[DFT-PBEsol] NdGa2Sb (P4/mmm): electronic DOS in a window of about ±0.2 eV centered on the Fermi energy = 1.587 states/eV per atom, spin polarization P close to the Fermi level = 69.64 %, highest spin magnetic moment among all atomic sites = 3.026 μB
[HSE06+D3] C5FeO5 (C2/c), at 1.5 GPa: cell parameter a = 11.32 Å, lattice parameter b = 6.512 Å, length of lattice vector c = 8.920 Å, crystallographic density Dx = 2.084 g cm⁻³, average nearest-neighbor distance ⟨dNN⟩ = 1.201 Å, shortest bond length from Fe to its first coordination sphere = 1.775 Å; vs lab value: C5FeO5 (C2/c): a = 11.71, b = 6.8, c = 9.28 Å (X-ray diffraction, on the paper's own axes)
[DFT-r2SCAN] 3R-copper indium oxide, +2.25% shear, axes [0001] and [11-20]: theoretical electronic band gap = 0.67 eV
[DFT (LDA)] orthorhombic FePdSrAs2 (F222), under uniaxial strain of +1.6% in the [001] direction: theoretical electronic band gap = 0.00 eV
[vdW-DF] trigonal ScInB2N4 (P3m1): electron band mass = 0.40 m_e
[MS-PBEl] tetragonal NbSrPS2 (P4/mmm): electronic DOS in a window of about ±0.2 eV centered on the Fermi energy = 0.333 states/eV per atom
[rev-vdW-DF2] ZnAl4P4S (R3m): hole effective mass (harmonic mean over directions) = 0.447 m_e
[DFT-r2SCAN] tetragonal Pd2FeMn (I4/mmm), in the TiFePd2 lattice: elastic modulus C12 = 136.3 GPa, elastic modulus C13 = 130.0 GPa, elastic modulus C33 = 203.3 GPa, elastic modulus C44 = 48.63 GPa, highest spin magnetic moment among all atomic sites = 4.080 μB, Poisson's ratio (Voigt–Reuss–Hill average) = 0.370
[DFT-HSE06] hexagonal Sc4GaC2Bi (P-6m2): volume per atom = 18.0 Å^3/atom
[DFT-HSE06] monoclinic LuYLa2O6 (Pm): theoretical electronic band gap = 5.50 eV
[MACE-MPA-0 (machine-learned potential)] tetragonal AgPdK5O2 (P4/mmm) (remark: without LO-TO splitting): highest phonon wavenumber at q = 0 (without LO–TO splitting) = 420 cm-1
[DFT-r2SCAN] hexagonal TlY2CsTe4 (P-6m2), (0001) biaxial strain, ε∥ = +2.4%, ε⊥ = 0: hole effective mass (harmonic mean over directions) = 0.728 m_e, elastic strain energy = 8.981 meV per atom, average in-plane normal stress (+ tensile, − compressive) = 1.569 GPa
[DFT-PBEsol] MgCd7O8 (Cm): ΔEf = -1.23 eV atom⁻¹
[DFT-PBEsol] InSnSb (I4mm): volume per atom = 26.2 Å^3/atom
[PET-OMat-S (machine-learned potential)] trigonal Ta2Na2Se3S (P3m1) (remark: without LO-TO splitting): highest phonon wavenumber at q = 0 (without LO–TO splitting) = 348 cm-1
[PET-OMat-S (machine-learned potential)] trigonal CrWSi3C5 (P3m1): elastic modulus C44 = 75.55 GPa, Poisson's ratio (Voigt–Reuss–Hill average) = 0.271, speed of sound (longitudinal, polycrystalline) = 7.551 km/s, transverse wave speed cT in a polycrystalline solid = 4.231 km/s, θD from elastic constants = 627.3 K